Computed values

Pd₂PtSn₂ (space group Cmc2₁) / LDA / density of states within about 0.2 eV of the Fermi energy 0.348 states/eV per atom
AgH₃NBr (space group P2₁/m) / PET-OMat-S (machine-learned potential) / mean atomic volume 16 A^3/atom [lab value: volume = 13.75 Å³/atom (100 K, diffraction)]